orthorhombic perovskite lanthanum yttrium oxide was studied in HSE06@PBE (remark: doubtful: the result may have an error that comes from the set-up or the analysis), where its calculated bandgap equals 7.11 eV.
In experiments on PbF2 (Fm-3m), the volume is 18.02 Å³/atom (diffraction). tetragonal PbF2 (lead fluoride) (space group P41212, no. 92) was studied in PBE, where its mean atomic volume equals 20.3 Å³/atom.
tetragonal GeGa2Te4 (space group I-4m2, no. 119) was studied in PET-OMat-S (machine-learned potential), where its formation enthalpy equals -0.07 eV per atom.
SnGeSTe (space group R3m) was studied in HSE06@PBE, where its calculated bandgap equals 0.66 eV.
Within PBE+D3(BJ), monoclinic TaNb2Se6 (space group C2/m, no. 12) (+3% equibiaxial strain in (001)) is found to have an electronic DOS in a window of about ±0.2 eV centered on the Fermi energy of 0.519 states/eV per atom, a strain energy per atom of 17.61 meV atom⁻¹ and a mean in-plane normal stress in the tension-positive convention of 4.359 GPa.
Within PBE+D3(BJ), trigonal Ga2SeS (space group P3m1, no. 156) (P3m1 chemical order, 0% hetero-pairs) is found to have an E − E(P-6m2 order, 33% unlike pairs) of -0.430 meV atom⁻¹.
Within PET-MAD-S 1.6 (machine-learned potential), trigonal Sc3Ga5BAl3N12 (space group P31m, no. 157) (-2% equibiaxial strain in (10-10)) is found to have a mean atomic volume of 11.1 Å³/atom.
Within HSE06, vacancy-ordered double perovskite cesium hexachloroplumbate(IV) (at 1.5 GPa) is found to have a calculated bandgap of 2.26 eV.
Within PBEsol, rhombohedral Sr2CuO2Br (space group R-3m, no. 166) is found to have a static dielectric constant of 7.8.
normal spinel magnesium orthostannate was studied in r²SCAN (remark: without LO-TO splitting), where its highest optical phonon frequency at Γ equals 725 cm-1.
tetragonal Fe3Co3Ga2C (space group P4mm, no. 99) (-1% equibiaxial strain in (001)) was studied in PBE, where its electronic DOS in a window of about ±0.2 eV centered on the Fermi energy equals 0.686 states/eV per atom, its near-EF spin polarization equals -61.44 % and its maximum site-projected spin moment equals 2.435 μB.
Within rigid-ion Morse (force field), monoclinic Ba2SrTi3O9 (space group Cm, no. 8) (remark: doubtful) is found to have a wavenumber of the lowest-lying optical phonon at the Brillouin zone centre (negative if imaginary) of 91.27 cm-1.
Within r²SCAN, hexagonal WMoCo6 (space group P-6m2, no. 187) (at 10 GPa) is found to have an electronic DOS in a window of about ±0.2 eV centered on the Fermi energy of 0.632 states/eV per atom, a near-EF spin polarization of 14.92 % and a maximum site-projected spin moment of 0.624 μB.
Within optB86b-vdW, rhombohedral PbCaTi2O6 (space group R3m, no. 160) (remark: doubtful) is found to have an orientationally averaged effective hole mass (harmonic average) of 1.103 m0.
Within PBE, monoclinic MgHg5S3Se3 (space group Pm, no. 6) (remark: doubtful: it includes the strain energy of another functional's geometry) is found to have a formation enthalpy of -0.37 eV per atom.
In the lab, TaO2 (P42/mnm) shows a density of 10 g/cm³ (tetragonal, 298 K) and a = 4.709, c = 3.065 Å (tetragonal). Within PBEsol, rutile tantalum dioxide (space group P42/mnm, no. 136) is found to have a ρ of 10.09 g cm⁻³, a mean nearest-neighbor separation of 2.008 Å, a unit-cell edge length a of 4.955 Å, a unit cell dimension c of 2.854 Å and a ⟨d⟩ from the Ta site to its 6 NNs of 2.047 Å.
tetragonal Fe2CoPd (space group P4/mmm, no. 123) was studied in PET-OMat-S (machine-learned potential), where its wavenumber of the lowest-lying optical phonon at the Brillouin zone centre (negative if imaginary) equals 125.4 cm-1.
tetragonal KCdAs (space group P4/nmm, no. 129) was studied in PBEsol, where its mean atomic volume equals 26.9 Å³/atom.
Within PBE, PtAu (space group P-6m2) (+2.25% biaxial strain in the (0001) plane) (remark: doubtful) is found to have an electronic DOS in a window of about ±0.2 eV centered on the Fermi energy of 0.601 states/eV per atom and a strain energy per atom of 14.15 meV atom⁻¹.
Within PBE, hexagonal V3Al3B5 (space group P63/mmc, no. 194) is found to have a formation enthalpy of -0.01 eV per atom.
rhombohedral Ru2CoPtSi8 (space group R3m, no. 160) was studied in PET-OMat-S (machine-learned potential), where its mean atomic volume equals 14.9 Å³/atom.
Within LDA, MnCuHg2 (space group P4/mmm) (remark: doubtful) is found to have an average Fermi velocity of 4.635 10⁵ m/s.
hcp iron (space group P63/mmc, no. 194) (+1% equibiaxial strain in (0001)) was studied in PBEsol, where its out-of-plane strain normal to (0001) equals -0.519 %.
Within PBE, monoclinic SnSi3CGe3 (space group Cm, no. 8) is found to have a mean atomic volume of 20.0 Å³/atom.